According to DFT-r2SCAN, Ni2In-type dicobalt germanide (remark: has imaginary modes; without LO-TO splitting) has a highest optical phonon frequency at Γ of 300 cm⁻¹.

According to r2SCAN+rVV10, HgSbP (P3m1) (remark: without LO-TO splitting) has a highest optical phonon frequency at Γ of 268 cm⁻¹.

According to HSE06 + SOC, holes in BaCaAg₂P₂ (P3̄m1) has a highest power factor normalised by the relaxation time at 300 K of 5.1 ×10¹⁰ W/(m K² s), a highest power factor normalised by the relaxation time at 600 K of 14 ×10¹⁰ W/(m K² s) and a highest power factor normalised by the relaxation time at 900 K of 25 ×10¹⁰ W/(m K² s).

According to r2SCAN+rVV10 and r2SCAN, In₂Te₂Se (I4₁md) has a Raman shift of the strongest line of 137 cm⁻¹, an area percentage of the strongest Raman peak of 43, a scattering efficiency of the strongest Raman line of 4300 ×10⁻⁹ per cm per sr, a Raman scattering efficiency integrated over the whole spectrum of 10000 ×10⁻⁹ per cm per sr and an average high-frequency dielectric constant ε∞ of 6.02.

According to DFT-r2SCAN, CaMg₂Ti₂O₇ (Cmc2₁) (T = 300 K) has a frequency at 50% cumulative lattice thermal conductivity of 80 cm⁻¹ and a frequency at 90% cumulative lattice thermal conductivity of 252 cm⁻¹.

At the PBEsol + SOC level, BiNiSe (P2₁3) shows a temperature coefficient of resistivity at 300 K of 0.36 % per K, a resistivity ρ at T = 77 K of 7.8 μΩ-cm, an electrical resistivity ρ at 300 K of a 8 nm wire oriented along the most favourable of the three axes of 81 μΩ-cm, a current-weighted electron mean free path at 300 K of 5.8 nm, a Drude lifetime τD at T = 300 K of 14 fs and an electronic heat conductivity λe at 300 K by the Wiedemann–Franz–Lorenz law of 16 W/(m·K).

According to DFT-r2SCAN, Sr₂Mn₃Sb₂O₂ (I4/mmm) (T = 300 K) has a median mean free path of heat carriers of 15 nm, a median group velocity vg of the heat carriers of 2.1 km/s and a median relaxation time of heat-carrying phonons of 8.1 ps.

At the HSE06 + SOC level, holes in Li₂C₆H₄O₈S₂·2H₂O (P1̄) (remark: The holes are so heavy that they may hop rather than move in bands, which the calculation assumes) shows a Seebeck coefficient at 300 K and a carrier concentration of 1e+18 cm⁻³ of 734 μV K⁻¹, a Seebeck coefficient at 300 K and a carrier concentration of 1e+19 cm⁻³ of 535 μV K⁻¹, a Seebeck coefficient at 300 K and a carrier concentration of 1e+20 cm⁻³ of 336 μV K⁻¹ and a Seebeck coefficient at 300 K and a carrier concentration of 1e+21 cm⁻³ of 135 μV K⁻¹.

According to DFT-r2SCAN, NaAlO2 (P41212) has a band center of the strongest IR absorption of 821 cm⁻¹, an absolute infrared intensity of the most intense band of 750 km/mol, a total intensity of the IR-active modes of 1975 km/mol and a maximum polar LO phonon wavenumber of 930 cm⁻¹.

According to DFT-r2SCAN, Ti5Ge3C (P63/mcm) has a phonon energy at 50% accumulation of the 77 K electrical resistivity of 14 meV.

At the r2SCAN and r2SCAN+rVV10 level, W3Te2Se4 (P-6m2) shows a maximum Pockels coefficient r_max of 0.32 pm/V, a (n³r)_max of 20.0 pm/V and a largest electro-optic n³r normalised to the permittivity along the field of 1.28 pm/V.

According to HSE06 + SOC, holes in delafossite copper scandium oxide (R3̄m) has a highest power factor normalised by the relaxation time at 300 K of 46 ×10¹⁰ W/(m K² s), a highest power factor normalised by the relaxation time at 600 K of 74 ×10¹⁰ W/(m K² s) and a highest power factor normalised by the relaxation time at 900 K of 90 ×10¹⁰ W/(m K² s).

At the DFT-r2SCAN level, La₆MgGe₂S₁₄ (P3) shows a largest phonon frequency in the Brillouin zone of 438 cm⁻¹, a highest zone-centre LO frequency of 438 cm⁻¹, an average phonon frequency ⟨ω⟩ of 196 cm⁻¹, a ΘD from the first moment of the phonon DOS of 375 K, a width of the widest forbidden frequency range between phonon bands of 40 cm⁻¹ and a zero-point energy (ZPE) of 36.4 meV/atom.

According to r2SCAN+rVV10 and r2SCAN, Ca₆TeSe₅ (C2/m) has a band center of the strongest IR absorption of 178 cm⁻¹, an absolute infrared intensity of the most intense band of 866 km/mol, a total intensity of the IR-active modes of 3536 km/mol and a maximum polar LO phonon wavenumber of 264 cm⁻¹.

At the DFT-r2SCAN level, sodium thioarsenite (Na₃AsS₃) (P2₁3) (T = 300 K) shows a wavenumber below which modes carry 50% of the heat in a polycrystal with 100 nm grains of 40 cm⁻¹ and a wavenumber below which modes carry 90% of the heat in a polycrystal with 100 nm grains of 111 cm⁻¹.

According to r2SCAN+U, Co₂(AsO₄)Cl (P2₁/m) has a root-mean-square displacement of Co along one axis at 298 K of 0.086 Å, a root-mean-square displacement of As along one axis at 298 K of 0.072 Å, a root-mean-square displacement of O along one axis at 298 K of 0.099 Å and a root-mean-square displacement of Cl along one axis at 298 K of 0.098 Å.

At the DFT-r2SCAN level, Ca₂TiSn₂O₈ (C2/m) shows a Ca-projected ⟨ωph⟩ of 219 cm⁻¹, a Ti-projected ⟨ωph⟩ of 283 cm⁻¹, a Sn-projected ⟨ωph⟩ of 204 cm⁻¹ and an O-projected ⟨ωph⟩ of 432 cm⁻¹.

In experiments on Si (Fd-3m), the volume is 20.02 Å³/atom (300 K, diffraction). According to DFT-r2SCAN, hexagonal diamond silicon (P6₃/mmc) has a V/N of 20.2 Å³/atom.

At the r2SCAN+U+rVV10 level, cesium nickel bromide (CsNiBr₃) (P6₃/mmc) (T = 300 K) shows a wavenumber below which modes carry 50% of the heat in a polycrystal with 100 nm grains of 52 cm⁻¹ and a wavenumber below which modes carry 90% of the heat in a polycrystal with 100 nm grains of 156 cm⁻¹.

According to r2SCAN and r2SCAN+rVV10, Ge₃AsP₂ (C2/m) has an ε_inf of 11.5, a lattice contribution to the permittivity ε_latt of 0.94, an index of refraction of 3.39, a birefringence δ of 0.243, a normal-incidence reflectance below the band gap of 0.296 and an electronic polarizability αe of 24.8 Å³ per formula unit.

At the DFT-r2SCAN level, CaRu2SiP (I4mm) shows an electron–phonon coupling constant λ of 0.39, a relative contribution of the three lowest phonon branches to λ of 38 %, a superconducting transition temperature of 0.37 K, a Tc (anisotropic) of 0.52 K, a McMillan Tc of 0.44 K and an Allen–Dynes Tc of 0.45 K.

According to HSE06 + SOC, electrons in bismuth diselenide (BiSe₂) (C2/m) has a Seebeck coefficient at 600 K and a carrier concentration of 1e+18 cm⁻³ of -349 μV K⁻¹, a Seebeck coefficient at 600 K and a carrier concentration of 1e+19 cm⁻³ of -223 μV K⁻¹ and a Seebeck coefficient at 600 K and a carrier concentration of 1e+20 cm⁻³ of -92 μV K⁻¹.

According to r2SCAN+U, Co2(TeO3)F2 (Pnma) (at 600 K) has an intragrain lattice thermal conductivity along a for a grain size of 100 nm of 1.7 W/(m·K), a κL along b in a single 100 nm grain of 2.7 W/(m·K) and a lattice thermal conductivity along the c axis within a single 100 nm grain of 1.6 W/(m·K).

According to r2SCAN+U, LiCrCl4 (Imma) has a vib. free energy (50 K) of 39 meV/atom, a vib. free energy (100 K) of 36 meV/atom, a vib. free energy (200 K) of 21 meV/atom, a vib. free energy (298 K) of -3 meV/atom, a vib. free energy (600 K) of -121 meV/atom and a vib. free energy (1000 K) of -336 meV/atom.